DFT results

## BiGa7Nb8O32 [No. 8]
r2SCANh results
heat of formation: -2.51 eV/atom

## zinc-blende Sn0.5Ge0.5(110) slab
RPBE results
surface energy: 0.58 J m-2

## SrZn2O3 [Immm]
HSE06 results
calculated minimum direct band gap: 3.70 eV

## Cd2ZnSe3 [No. 9]
r2SCAN+rVV10, without spin-orbit coupling, at 300 K results
electron density-of-states effective mass: 0.11 m_e
hole density-of-states effective mass: 1.65 m_e

## Ti6Ge5 [Ibam]
r2SCAN results
heat of formation: -0.71 eV/atom
lab value: formation enthalpy = -771.1 kJ/mol (powder, 298 K, Knudsen effusion mass spectrometry)

## Cu15AgGa4(115) slab [No. 123]
r2SCAN results
H adsorption energy (r2SCAN): -0.347 eV
E_ads of CO (r2SCAN): -0.94 eV
r2SCAN adsorption energy of H relative to that of CO: 0.60 eV

## Ti4TaC4 [No. 12], face: (3 1 -2), rich: C
r2SCAN results
surface energy of the most stable (31−2) termination in the C-rich limit: 2.00 J m-2
work function of the most stable (31−2) termination in the C-rich limit: 3.79 eV

## Cs2ThTe3 [No. 12]
r2SCAN+rVV10 results
net spin moment: 0.00 Bohr magnetons per atom

## TiTa4W3 [No. 160]
r2SCAN results
shear modulus G: 75 GPa
Young's modulus (Y): 204 GPa

## Ti2Nb2C3 [No. 166]
r2SCAN results
volume per atom: 11.9 Å3/atom

## VSbO5 [No. 62]
r2SCAN+U results
heat of formation: -1.92 eV/atom

## MnFe4Ga [P3m1], (01-12) surface
r2SCAN results
surface energy: 1.98 J m-2

## fergusonite LaNbO4 [C2/c]
r2SCAN+U results
heat of formation: -3.52 eV/atom

## AgV(SO4)2 [No. 12]
r2SCAN+U results
remark: the magnetic order is undecided
site magnetic moment (max.): 1.58 Bohr magnetons
magnetisation μ_0M: 0.15 T
energy change from FM to the most stable non-FM ordering: 0.0 meV per magnetic atom

## TiNF(001) slab [No. 59]
r2SCAN+rVV10 results
IP: 6.58 eV

## V3GaO [Cmcm]
r2SCAN results
site magnetic moment (max.): 1.43 Bohr magnetons
magnetisation μ_0M: 0.00 T
magnitude of the spin polarization at the Fermi level: 0.00 %

## TaOsB(001) slab [No. 51]
r2SCAN+rVV10 results
work function φ: 5.12 eV

## Sr5Sn2Bi(112) slab [No. 140]
PBEsol results
surface energy: 0.59 J m-2

## HfNiSi(210) slab [No. 62]
the study of adsorption in HSE06 (starting from r2SCAN's structures) results
HSE06 ΔE_ads(S): -2.19 eV

## BaZnBe2O4 [No. 190]
r2SCAN results
ρ: 4.89 g/cc
formation energy ΔE_cp relative to the most competing phases: 41 meV per atom
cohesion energy: 5.37 eV/atom

## Sr5Sb3 [No. 193]
r2SCAN+rVV10 results
volume per atom: 36.2 Å3/atom
lab value: Sr5Sb3 (Pnma): volume = 36.32 Å³/atom (130 K, diffraction)

## La4N3 [No. 166]
rev-vdW-DF2 results
ρ: 6.58 g/cc
formation energy ΔE_cp relative to the most competing phases: -9 meV per atom
N(E_F): 0.50 per eV per atom

## CuCd3Zn12Se16 [No. 217]
r2SCAN results
net spin moment: 0.00 Bohr magnetons per atom

## Ca2SnS4 [Pnma]
r2SCAN results
heat of formation: -1.62 eV/atom